Calculated properties

| Compound | Space group | Functional | Theoretical E_g [eV] | observed |
|---|---|---|---|---|
| chalcopyrite cadmium germanium phosphide | I-42d | DFT-HSE06 | 1.67 | band gap = 1.8 eV (0 K) |
| ordered Sr0.75Ca0.25S | Cmmm | r²SCAN+rVV10 | 2.80 | - |
| VFeSb | F-43m | DFT-HSE06 | 0.00 | - |
| PtSe | R-3m | rev-vdW-DF2 | 0.00 | - |
| Li5AsSe4Cl2 | Amm2 | DFT-HSE06 | 1.93 | - |
| Zn3Al2S6 | R3 | DFT-HSE06 | 3.77 | - |
| MgAl2SiN4 | I-42m | r²SCANh | 4.52 | - |
| beta-MnO2 | P42/mnm | DFT-r2SCAN | 1.03 | band gap = 0.26 eV (powder) |
| LaSi | Cmcm | DFT-r2SCAN | 0.00 | LaSi (Pnma): band gap = 0 eV (a metal, no gap) |
| La2Ru5B4 | Fmmm | DFT-r2SCAN | 0.00 | - |
| CdP2 | Pna21 | DD-RSH-CAM with spin-orbit coupling | 2.16 | CdP2 (P43212): band gap = 2.02 eV (single crystal, 293 K) |
| CuP2Se | Pbca | DFT-HSE06 | 1.52 | - |
| half-Heusler ZrRhSb | - | DFT-HSE06 | 1.54 | - |
| CaAl2Se2S2 | Ama2 | DFT-r2SCAN | 3.59 | - |
| SrAg3As2 | C2/m | HSE06 with spin-orbit coupling | 0.00 | - |
| PbSb2O6-type CaSb2O6 | P-31m | GW (G₀W₀@r²SCAN) | 5.59 | band gap = 3.6 eV (layered structure) |